Simulation summary

Q: What does r2SCAN give for Ti3Pd2Ni2P4 (Pm) (fixed Zr3Pd2Ni2P4 cell)?
A: The mean distance to the closest neighbouring atom is 2.404 angstrom and the average distance from the Ti site to its first coordination shell is 2.906 angstrom.

Task: estimate the AM05 result for UAs2 (Pnma) (remark: doubtful: it includes the strain energy of another functional's geometry).
Answer: formation energy -0.50 eV atom⁻¹
As measured, UAs2 (P4/nmm) has a formation enthalpy of -251 kJ/mol (298 K).

Q: What does HSE06 give for CsNa2TaSe3O (Cm) (at 2 GPa)?
A: The a is 9.009 angstrom, the lattice parameter b is 10.14 angstrom, the unit cell dimension c is 5.794 angstrom, the crystallographic density D_x is 4.734 g/cm^3, the mean distance to the closest neighbouring atom is 2.340 angstrom and the shortest bond length from O to its first coordination sphere is 1.781 angstrom.

Task: estimate the PBEsol result for Rb2LaYTe4 (P2/m).
Answer: polycrystalline transverse sound velocity 1.800 km s⁻¹ and Debye temperature (elastic) 177.5 K

Q: What does PBEsol give for Hf3AlN (Cmcm)?
A: The Debye temperature (elastic) is 388.1 K.

Q: What does HSE06 give for HCoOCl (P63mc) (moments alternating up-down-up-down)?
A: The largest on-site spin moment is 2.573 Bohr magnetons and the ΔE with respect to the parallel-spin start is -2.257 meV per Co atom.

Task: estimate the PBEsol result for Mn2Pd4InAs (R-3m).
Answer: stiffness matrix element C13 104.1 GPa, stiffness matrix element C33 246.3 GPa, stiffness matrix element C44 23.91 GPa, largest on-site spin moment 3.934 Bohr magnetons, Poisson's ratio (Voigt–Reuss–Hill average) 0.411 and longitudinal wave velocity of the polycrystalline aggregate 4.375 km s⁻¹

Q: What does HSE06 give for Bi2O2Se (I4/mmm) (+2.25% [001]/[100] shear strain)?
A: The mean distance to the closest neighbouring atom is 2.475 angstrom, the shortest bond length from Se to its first coordination sphere is 3.231 angstrom and the longest Se–X distance (X = first-shell neighbor) is 3.876 angstrom.

Task: estimate the PBEsol result for MoTiCSi (R3m) (at 1.5 gigapascals).
Answer: cell volume per atom 12.7 Å³ per atom

Task: estimate the r2SCAN result for Cr3W3Ge2 (R32).
Answer: formation energy 0.13 eV atom⁻¹

Task: estimate the MACE-MPA-0 (machine-learned potential) result for Mo5Ru (C2/m).
Answer: formation energy 0.26 eV atom⁻¹

Task: estimate the PBEsol result for Sc4N2Se3 (C2/m) (remark: doubtful).
Answer: hole effective mass (harmonic mean over directions) 0.669 m₀

Q: What does r2SCAN give for Ag7Ge (Fm-3m) ((001) plane strained biaxially by +0.5%)?
A: The DOS within ~0.2 eV of E_F is 0.263 states/eV per atom, the E_strained − E_unstrained is 0.181 meV/atom and the half-trace of the in-plane stress tensor (compression negative) is 0.377 GPa.

Task: estimate the MS1 result for Ca2Co2SiN (Immm) ((010) plane strained biaxially by -0.5%).
Answer: DOS within ~0.2 eV of E_F 0.472 states/eV per atom

Task: estimate the MACE-MPA-0 (machine-learned potential) result for zinc-blende SiGe (F-43m) (-2.4% uniaxial strain along [001]).
Answer: cell volume per atom 21.5 Å³ per atom

Q: What does HSE06 give for Y2Al3Si2 (C2/m) (-1.2% biaxial strain in the (100) plane)?
A: The DOS within ~0.2 eV of E_F is 0.255 states/eV per atom.

Task: estimate the PET-OMat-S (machine-learned potential) result for UIr3B2 (P6/mmm).
Answer: softest optical mode frequency at q = 0 (negative if unstable) 62.89 cm⁻¹

Q: What does RS-DDH give for YBrClI (P-1) (+0.5% uniaxial strain along [010])?
A: The calculated electronic band gap is 4.24 eV.

Q: What does HLE17 give for CaTcF6 (R-3) (-1% biaxial strain in the (0001) plane) (remark: doubtful: the average over energy may be far from the value at the Fermi level itself, and can even change the other way)?
A: The DOS within ~0.2 eV of E_F is 2.011 states/eV per atom.

Task: estimate the HSE06 result for MnCrB8 (P2/m).
Answer: cell volume per atom 7.1 Å³ per atom

Task: estimate the PBEsol result for TiSn3S4Te4 (C2) (+1.5% biaxial strain in (100), no Poisson relaxation).
Answer: DOS within ~0.4 eV of E_F 0.422 states/eV per atom, E_strained − E_unstrained 2.332 meV/atom and half-trace of the in-plane stress tensor (compression negative) 0.948 GPa

Task: estimate the vdW-DF2 result for Tl2MnFCl3 (Immm) (remark: not the ground state).
Answer: cell volume per atom 26.6 Å³ per atom

Q: What does LDA give for C29H23OP (Cc) (at 1 gigapascals)?
A: The cell volume per atom is 8.9 Å³ per atom.
When C29H23OP (Cc) at ambient pressure is measured, the volume is 10.57 Å³/atom (273 K, diffraction).

Task: estimate the RS-DDH result for C30H36Br2N2O4 (P-1).
Answer: calculated electronic band gap 4.01 eV